Computed values

| Formula | Space group | System | expt. | Theory | Remark | Result |
|---|---|---|---|---|---|---|
| TiO$_2$ | P3$_1$21 | +1% uniaxial deformation along [11$\bar{2}$0] | unstrained TiO2 (phase not stated): band gap 3.0 eV (298 K) | DFT-r2SCAN | - | calculated band gap 3.89 eV |
| O3-NaCoO$_2$ | R$\bar{3}$m | +0.8% uniaxial deformation along [1$\bar{1}$00] | - | DFT-r2SCAN | - | mean transverse strain -0.186 % |
| ordered In$_{0.75}$Al$_{0.25}$P | P$\bar{4}$3m | biaxial ε$_∥$ = +1.2%, (001) plane | In0.75Al0.25P (alloy, P63mc): band gap 2.05 eV (nanostructure, 300 K, cathodoluminescence) | GW (G₀W₀@PBEsol) | - | calculated band gap 1.58 eV |
| ordered Hf$_{0.5}$Zr$_{0.5}$N | P$\bar{6}$m2 | (0001) plane strained biaxially by -3%, remaining dimensions unchanged | - | DFT-PBEsol | - | density of states within about 0.2 eV of the Fermi level 0.264 states/eV per atom; energy relative to the unstrained cell 47.64 meV/atom; mean in-plane stress, positive in tension -23.17 GPa |
| HfGeTi$_2$O$_8$ | Pmm2 | - | - | SCAN | - | calculated band gap 2.72 eV |
| CaGa$_2$ | Fd$\bar{3}$m | - | - | PET-OMat-S (machine-learned potential) | without LO-TO splitting | highest zone-center phonon frequency 199 cm⁻¹ |
| wurtzite CuI | P63mc | - | CuI (F-43m): highest zone-centre phonon 133 cm⁻¹ (single crystal, 80 K, Raman) | GFN1-xTB (tight binding) | without LO-TO splitting | highest zone-center phonon frequency 177 cm⁻¹ |
| TiSiC$_2$ | P3m1 | ordered P3m1 structure with 38% unlike-atom pairs | - | MACE-MPA-0 (machine-learned potential) | - | shear modulus (Hill average) 60.90 GPa; Young's modulus (Hill average) 161.9 GPa; highest zone-centre vibration of the computed cell 700.2 cm⁻¹; energy relative to the P63mc order 13.80 meV/atom; Poisson's ratio (Hill average) 0.329; longitudinal speed of sound in a polycrystal 8.264 km/s |
| Al$_2$NP | Pmc2$_1$ | - | - | DFT-PBE | doubtful | static dielectric constant 12.1 |
| ordered Sn$_{0.5}$Ge$_{0.25}$Si$_{0.25}$ | P$\bar{4}$m2 | biaxial ε$_∥$ = +1%, (001) plane | - | DFT-PBEsol | - | strain normal to the (001) plane -0.950 % |
| Cs$_2$CdSe$_2$O$_6$ | R$\bar{3}$m | biaxial ε$_∥$ = +1.5%, (10$\bar{1}$0) plane | - | DFT-PBEsol | - | calculated smallest direct gap 4.079 eV |
| Cr$_2$I$_2$ClBr$_3$ | - | 2D sheet | - | DFT-r2SCAN | - | calculated band gap 1.73 eV |